Computed values

CoSe (R3m)
functional: r2SCAN meta-GGA
volume: 16 Å³ per atom
measured: CoSe (P63/mmc): volume = 15.12 Å³/atom (diffraction)